Calculated properties

Te₄AsP₃Se₂ (Cm, monoclinic) by PET-OMAD-S+D3(BJ) (machine-learned potential) -> volume 23 Å³ per atom
MgCd5Se6 (R3) by PBEsol -> volume 28 Å³ per atom
KCd₂InSe₄ (I-42m, tetragonal), +3% isotropic strain within the (001) plane by MS0 (remark: doubtful: it relaxed to a cell whose proportions differ from the given one's by over 8%) -> volume 31 Å³ per atom
BaSrAg₂Sb₂ (P-3m1, trigonal) by PET-OMAD-S (machine-learned potential) -> volume 29 Å³ per atom
ZrNbSn (I4/mmm, tetragonal), +2% isotropic strain within the (110) plane by HSE06 -> volume 22 Å³ per atom
Hf₂Au₃Li (P4mm, tetragonal) by MACE-MPA-0 (machine-learned potential) -> volume 18 Å³ per atom
Ca4BiTe2Br (I4/mmm), at 0.5 GPa by r²SCAN -> volume 32 Å³ per atom
K₂PoI₆ (I4/m, tetragonal) by vdW-DF -> volume 48 Å³ per atom
Rb₃NbSe₃Te (R3m, rhombohedral) by LDA -> volume 34 Å³ per atom
Mg₃Zr₂ (R-3m, rhombohedral), +2% isotropic strain within the (0001) plane by EAM (force field) -> volume 23 Å³ per atom
NbCu₃ (P4/nmm, tetragonal) by HSE06 -> volume 14 Å³ per atom
Sr2AlAsO6 (Fm-3m) by SCAN0 -> volume 10 Å³ per atom
Li₂TlAlSe₄ (I-4, tetragonal), -1% isotropic strain within the (001) plane by r²SCAN -> volume 25 Å³ per atom
alpha-GeTe (R3m) by r²SCAN -> volume 28 Å³ per atom; vs experimental value: GeTe (Fm-3m): volume = 26.81 Å³/atom (diffraction)
KRhF₆ (R-3, rhombohedral), at p = 5 GPa by HSE06 -> volume 13 Å³ per atom
YVO₄ (I4₁/amd, tetragonal), at p = 1.5 GPa by PBEsol -> volume 13 Å³ per atom; vs experimental value: YVO4 (I41/amd) at ambient pressure: volume = 13.28 Å³/atom (diffraction)
Nb₅Al (Cmmm, orthorhombic) by PBEsol -> volume 17 Å³ per atom
CuCd₂InSe₄ (Cm, monoclinic), +1% isotropic strain within the (010) plane by PBEsol -> volume 26 Å³ per atom
LuWO₄ (P2/c, monoclinic), +1.6% isotropic strain within the (010) plane by MACE-MPA-0 (machine-learned potential) -> volume 12 Å³ per atom
TeO₃ (Pnna, orthorhombic) by PBEsol -> volume 13 Å³ per atom; vs experimental value: TeO3 (R-3c): volume = 11.35 Å³/atom (diffraction)
ScAlPAs (P-4m2, tetragonal) by PET-OMAD-S (machine-learned potential) -> volume 24 Å³ per atom
LiAgSe (Cmme, orthorhombic) by PBEsol -> volume 21 Å³ per atom
Cs₂ZrBr₆ (P-3m1, trigonal) by PBEsol -> volume 35 Å³ per atom
BeZn₄Se₂Te₃ (Cm, monoclinic), at p = 3 GPa by N12 -> volume 23 Å³ per atom
ordered Mg₀.₅Zn₀.₅Se (P-4m2, tetragonal), at p = 4 GPa by PBEsol+D3(BJ) -> volume 22 Å³ per atom
ZnGa₂SiAs₄ (I-42m, tetragonal) by PBEsol -> volume 22 Å³ per atom
Ru₇Ir (Cmm2, orthorhombic) by PBEsol -> volume 13 Å³ per atom
InSc₂Hf (P4/mmm, tetragonal) by rVV10 -> volume 23 Å³ per atom
Fr2AgGaF6 (Fm-3m) by PET-MAD-S 1.6 (machine-learned potential) -> volume 18 Å³ per atom
In4NAs3 (Amm2) by HISS -> volume 24 Å³ per atom
NiRu₂ (P-3m1, trigonal) by optB88-vdW -> volume 13 Å³ per atom
TaCo3Al2 (P4/mmm) by HSE06 -> volume 12 Å³ per atom